Comparing methods with experiment: lattice constant c

### DyVO4 (I41/a)
| source | value | notes |
|---|---|---|
| GGA-PBEsol | 11.13 Å | calculated |
| experiment | 11.269 Å | powder, X-ray diffraction |

### α-B2O3
| source | value | notes |
|---|---|---|
| GGA-PBEsol | 8.34 Å | calculated |
| r²SCAN | 8.355 Å | calculated |
| experiment | 8.34 Å | - |
| experiment | 8.34 Å | - |
| experiment | 8.32 Å | hexagonal |

### Sr2TcO4 (I4/mmm)
| source | value | notes |
|---|---|---|
| r²SCAN | 12.95 Å | calculated |
| experiment | 12.72 Å | X-ray powder diffraction |

### CuCrO2 (P63/mmc)
| source | value | notes |
|---|---|---|
| GGA-PBEsol | 11.31 Å | calculated |
| experiment | 11.4 Å | diffraction |

### PrCr4Al8 (I4/mmm)
| source | value | notes |
|---|---|---|
| GGA-PBE | 5.065 Å | calculated |
| experiment | 5.128 Å | CeMn4Al8 type |

### BaPdSn3 (I4mm)
| source | value | notes |
|---|---|---|
| r²SCAN | 11.25 Å | calculated |
| experiment | 11.174 Å | X-ray powder diffraction |

### Mn2O3 (R-3c)
| source | value | notes |
|---|---|---|
| GGA-PBEsol | 13.6 Å | calculated |
| experiment | 14.12 Å | corundum |

### Cs2V4O9 (P42/m)
| source | value | notes |
|---|---|---|
| PBE+U | 15.61 Å | calculated |
| experiment | 15.052 Å | X-ray diffraction |

### KCuO (I4/mmm)
| source | value | notes |
|---|---|---|
| GGA-PBEsol | 5.446 Å | calculated |
| r²SCAN | 5.488 Å | calculated |
| HSE | 5.503 Å | calculated |
| experiment | 5.44 Å | diffraction |

### SiBiTe3 (R-3)
| source | value | notes |
|---|---|---|
| r2SCAN+D3(BJ) | 21.84 Å | calculated |
| HSE06+D3 | 22.02 Å | calculated |
| experiment | 21.343 Å | powder X-ray diffraction |

### Th2Ag (I4/mcm)
| source | value | notes |
|---|---|---|
| r²SCAN | 5.809 Å | calculated |
| experiment | 5.84 Å | CuAl2 type |
| experiment | 5.844 Å | diffraction |
| experiment | 5.854 Å | C16 |

### layered perovskite Cs3Sb2Br9
| source | value | notes |
|---|---|---|
| GGA-PBE | 9.949 Å | calculated |
| experiment | 9.712 Å | layered vacancy-ordered perovskite, 300 K, powder XRD |
| experiment | 9.716 Å | diffraction |
| experiment | 9.699 Å | trigonal layered halide perovskite, synchrotron powder XRD |